First-principles data

SnSiC3 (R-3m) was studied in rVV10, where its computed band gap equals 0.00 eV.
orthorhombic MnHgBeTe₃ (No. 44) was studied in revPBE0 (remark: not the ground state), where its mean atomic volume equals 30.3 Å³/atom.
monoclinic YAcNa₂Se₄ (No. 10) was studied in SevenNet-0 (machine-learned potential), where its lowest ω_opt(Γ) (< 0 if imaginary) equals 49.76 cm-1.
Within r2SCAN, tetragonal BeSeO₄ (No. 82) is found to have a mean atomic volume of 12.9 Å³/atom.
body-centered cubic Mo (-3% strain applied along the [001] axis) was studied in HSE06, where its computed band gap equals 0.00 eV. In the lab, unstrained Mo (Im-3m) shows a band gap of 0 eV (a metal, no gap).
Li2HgSiSe2Te2 (Fmm2) was studied in PBEsol+D3(BJ) (remark: without LO-TO splitting), where its top zone-centre optical mode equals 448 cm-1.
tetragonal AlN (No. 136) was studied in r2SCAN+rVV10, where its computed Eg (direct) equals 4.502 eV. Experiment gives AlN (F-43m) a smallest direct gap of 5.93 eV (film, spectroscopic ellipsometry).
orthorhombic PtMo₃NbTa₃ (No. 47) was studied in r2SCAN, where its E_f equals -0.31 eV/atom.
tetragonal IrBa₂O₄ (No. 139) ((110) biaxial strain, ε∥ = +1%, ε⊥ = 0) was studied in r2SCAN, where its average nearest-neighbor distance equals 2.234 Å, its shortest Ba–neighbor distance in the first coordination shell equals 2.731 Å and its longest Ba–neighbour distance in the first coordination sphere equals 2.867 Å.
Within PBEsol, rhombohedral TaLi₇O₆ (No. 146) (under biaxial strain of +2.4% in the (0001) plane) is found to have a static k value of 13.8.
Within r2SCAN, Sr2Cu2HfSe5 (C2/m) (remark: doubtful: the gap is so narrow that the bands may be inverted) is found to have a conduction-band effective mass of 0.38 m_e.
Within HSE06, cubic Ir₂Si (No. 225) (remark: without LO-TO splitting) is found to have a top zone-centre optical mode of 386 cm-1.
Within SevenNet-l3i5 (machine-learned potential), tetragonal ordered Cd₀.₅Zn₀.₅Se (No. 115) (under biaxial strain of -2% in the (001) plane) is found to have a mean atomic volume of 26.3 Å³/atom.
orthorhombic RhAsTe (No. 31) was studied in LDA, where its mean atomic volume equals 19.9 Å³/atom.
trigonal PbSiTeO₆ (No. 149) was studied in PBEsol, where its mean atomic volume equals 13.1 Å³/atom.
trigonal Zn₆AuCa₂ (No. 164) was studied in PBEsol, where its c11 equals 95.66 GPa, its c12 equals 47.95 GPa, its c13 equals 62.40 GPa, its c33 equals 92.81 GPa and its c44 equals 20.53 GPa.
Within r2SCAN, TaAu5 (C2/m) is found to have an average of the 12 shortest interatomic distances from the Au site of 2.957 Å.
Within SevenNet-0 (machine-learned potential), monoclinic MgCa₅S₆ (No. 12) is found to have an E_f of -2.01 eV/atom.
Within r2SCAN, rhombohedral AuBa₂As (No. 160) (remark: doubtful) is found to have a hole conductivity effective mass (directional harmonic mean) of 2.816 m_e.
tetragonal Hg₂LiBSe₄ (No. 82) was studied in MACE-MPA-0 (machine-learned potential) (remark: without LO-TO splitting), where its top zone-centre optical mode equals 500 cm-1.
Within HSE06, monoclinic BiInSr₂O₆ (No. 12) (remark: doubtful) is found to have a hole conductivity effective mass (directional harmonic mean) of 0.716 m_e.
rhombohedral Zn₂HgBeS₄ (No. 160) was studied in PBEsol, where its c13 equals 50.32 GPa, its c33 equals 157.5 GPa, its c44 equals 27.15 GPa, its Hill-averaged Poisson ratio equals 0.322, its vL (polycrystal) equals 4.776 km/s and its S-wave velocity of the polycrystalline material equals 2.446 km/s.
trigonal TaTiLaO₆ (No. 163) (under biaxial strain of +0.5% in the (0001) plane) was studied in DD-PBE0, where its computed band gap equals 5.70 eV.
Within rVV10, trigonal PdNiReSe₆ (No. 149) (remark: without LO-TO splitting) is found to have a top zone-centre optical mode of 220 cm-1.